Computed values

1. MgZnHfTiN4 in P2/m: rSCAN (remark: doubtful) directional harmonic mean hole mass ⟨1/m_h*⟩⁻¹ 0.780 m_e
2. SrCdAg5 in I-4m2: GGA-PBEsol incompressibility 78 GPa
3. wurtzite-derived Mg2PN3, under biaxial strain of -2% in the (100) plane: DD-r2SCANH calculated VBM–CBM gap 6.31 eV [lab value: unstrained Mg2PN3 (Cmc21): band gap 5.0 eV (powder, diffuse reflectance)]
4. Sr2In2O5 in P4/mmm: DD-PBE0+SOC calculated minimum vertical band gap 3.281 eV